First-principles data

At the HSE06 hybrid DFT level, orthorhombic La2Pt4ZnAg3 in C222 (+2% (100) biaxial strain) shows a computed E_g of 0.00 eV. At the DFT (PBEsol) level, monoclinic RbSnH in P21/m (constrained to the KSnH lattice) shows a computed E_g of 0.54 eV. According to revTPSS, tetragonal IrPt4 in I4/m has a computed E_g of 0.00 eV. At the HSE06 hybrid DFT level, orthorhombic W2Nb in Cmcm (+1.2% (100) biaxial strain) shows a computed E_g of 0.00 eV. At the HSE06+D3(BJ) level, TiNbSe4 in P2/m (-1% biaxial strain in the (001) plane) shows a computed E_g of 0.00 eV. According to HSE06 hybrid DFT, orthorhombic Nb3Mo in Cmcm has a computed E_g of 0.00 eV. At the SCAN0 level, monoclinic SrP4 in P21/c shows a computed E_g of 1.69 eV. At the HSE06 hybrid DFT level, Sc2N in P63mc (+1.2% biaxial strain in the (11-20) plane) shows a computed E_g of 0.00 eV. According to OFR2, trigonal W2V4C5Si in P3m1 has a computed E_g of 0.00 eV. At the HSE06 hybrid DFT level, rhombohedral ZrSi3Ge4 in R3m shows a computed E_g of 0.51 eV. According to HSE06 hybrid DFT, rhombohedral In3Al2AsSb4 in R3m has a computed E_g of 0.31 eV. According to HSE06 hybrid DFT, cubic Ba6HfO8 in Fm-3m (4 GPa) has a computed E_g of 3.91 eV. At the rSCAN level, H3F2 in P1 (at 4.5 GPa) shows a computed E_g of 9.41 eV. At the HSE06 hybrid DFT level, cubic ScNi5 in F-43m (+1.6% biaxial strain parallel to (111), zero out-of-plane strain) shows a computed E_g of 0.00 eV. At the HSE06 hybrid DFT level, Gadox (gadolinium oxysulfide) shows a computed E_g of 3.94 eV. In experiments on Gd2O2S (P-3m1), the optical gap is 4.6 eV (roughly, at an unstated temperature). According to WC, Ba3SSe2 in C2/c (on the lattice of Pb3SSe2) has a computed E_g of 1.47 eV. At the HSE06 hybrid DFT level, orthorhombic MnCoPtNi in Pmmm (+1.5% biaxial strain parallel to (001), zero out-of-plane strain) shows a computed E_g of 0.00 eV. At the MVS level, monoclinic MoW3O12 in Pm shows a computed E_g of 1.90 eV. At the revM06 level, orthorhombic tin disulfide in Pbca (constrained to the ZrS2 lattice) shows a computed E_g of 2.22 eV. Experimentally, unstrained SnS2 (berndtite, P-3m1) has a band gap of 2.1 eV. According to BLYP, Na2In2OSe3 in C2 (on the lattice of Na2Ga2OSe3) has a computed E_g of 1.39 eV. According to HSE06 hybrid DFT, MgCd2Se2Te in Imm2 has a computed E_g of 1.91 eV. At the DFT (PBEsol) level, tetragonal Y2LaGaN in P4/mmm shows a computed E_g of 0.00 eV. At the HISS level, trigonal K3Ta2BiO9 in P-3m1 (+2.25% biaxial strain parallel to (0001), zero out-of-plane strain) shows a computed E_g of 3.63 eV. According to M05, orthorhombic Si3GeS4Se4 in Imm2 has a computed E_g of 3.36 eV. At the HSE06 hybrid DFT level, KH in R3m shows a computed E_g of 4.33 eV. At the HSE06 hybrid DFT level, BeZn2STe2 in P63mc (+1.5% biaxial strain in the (11-20) plane) shows a computed E_g of 1.31 eV. According to HSE06 hybrid DFT, tetragonal Al6PAs3Sb2 in P-4m2 has a computed E_g of 1.52 eV. According to EV93, Sr3CaBr8 in I4/mmm (-1.5% uniaxial strain along [001]) has a computed E_g of 4.68 eV. According to B1WC, trigonal In2AlP2Sb in P3m1 has a computed E_g of 0.97 eV. At the HSE06 hybrid DFT level, β-gallium oxide in C2/m (+2% (001) biaxial strain) shows a computed E_g of 3.88 eV. Measurements on unstrained Ga2O3 (beta, monoclinic, C2/m) find a band gap of 4.6 eV (powder, 300 K, diffuse reflectance). At the HSE06 hybrid DFT level, rhombohedral BaCdO2 in R-3m shows a computed E_g of 2.94 eV. According to HSE06 hybrid DFT, monoclinic Cs2BaCd2O4 in C2/m has a computed E_g of 2.80 eV.